Calculated properties

Task: estimate the DFT-r2SCAN result for Co4 Ir3 (I4/mmm, #139).
Answer: unit-cell edge length a 2.736 Å, length of lattice vector c 23.37 Å, crystallographic density Dx 15.43 g/cm^3, mean NN distance 2.489 Å and average distance d_avg from Ir to the 12 nearest atoms 2.668 Å

Q: What does DFT-r2SCAN give for a substitutional Si impurity at the Al site (Si_Al) (site 2 of 4) in Al4 As1 Ga2 Sb5 (P3m1, #156) (site fraction 1/16)?
A: The unit-cell edge length a is 4.311 Å, the length of lattice vector c is 21.01 Å, the average distance from the dopant site to its 4 nearest neighbors is 2.635 Å and the change in cell volume per atom is 0.162 %.

Q: What does r2SCAN+D3(BJ) give for Se1 Ta2 (P4/nmm, #129)?
A: The unit-cell edge length a is 3.367 Å and the length of lattice vector c is 9.918 Å.
When it is measured, a = 3.375, c = 9.832 Å.

Task: estimate the DFT-r2SCAN result for zinc nitride (Ia3̄, #206).
Answer: unit-cell edge length a 9.716 Å
Experiment gives it a = 9.743 Å (C-rare earth (bixbyite)).

Task: estimate the DFT-r2SCAN result for Ti substituting for Ta (next to 6 Al and 6 Ta) in Ta2Al (I41/amd) (1 in 16).
Answer: unit-cell edge length a 3.969 Å, length of lattice vector c 26.00 Å, average distance from the dopant site to its 12 nearest neighbors 2.888 Å and change in cell volume per atom -0.332 %

Q: What does DFT-r2SCAN give for S substituting for O in Li8NbO6 (R-3) (4.17% S)?
A: The unit-cell edge length a is 5.512 Å, the length of lattice vector c is 15.47 Å, the average distance from the dopant site to its 7 nearest neighbors is 2.280 Å and the change in cell volume per atom is 3.822 %.

Q: What does DFT-r2SCAN give for Ag8 Si1 (C2/m, #12)?
A: The unit-cell edge length a is 9.532 Å, the b-axis lattice constant is 8.599 Å, the length of lattice vector c is 4.132 Å, the crystallographic density Dx is 9.683 g/cm^3, the mean NN distance is 2.834 Å and the average distance d_avg from Si to the 12 nearest atoms is 2.863 Å.

Task: estimate the DFT-HSE06 result for In substituting for Sc in Sc6TeO12 (R-3) (1 in 12).
Answer: unit-cell edge length a 9.268 Å, length of lattice vector c 8.747 Å, average distance from the dopant site to its 6 nearest neighbors 2.177 Å and change in cell volume per atom 0.751 %

Q: What does DFT-r2SCAN give for Fe2 Ni1 W1 (P4/mmm, #123)?
A: The unit-cell edge length a is 3.600 Å and the length of lattice vector c is 3.660 Å.

Q: What does DFT-r2SCAN give for Hf5 N6 Sc1 (C2/m, #12)?
A: The unit-cell edge length a is 5.531 Å, the b-axis lattice constant is 9.596 Å and the length of lattice vector c is 5.529 Å.

Task: estimate the DFT-r2SCAN result for a substitutional Co impurity at the Ge site (Co_Ge) in Ge3 Ti5 (P6₃/mcm, #193) (site fraction 1/12).
Answer: unit-cell edge length a 7.522 Å, length of lattice vector c 5.197 Å, average distance from the dopant site to its 11 nearest neighbors 2.695 Å and change in cell volume per atom -0.760 %

Q: What does DFT-r2SCAN give for Co1 Cu2 Ni2 (P3̄m1, #164)?
A: The unit-cell edge length a is 2.478 Å and the length of lattice vector c is 10.26 Å.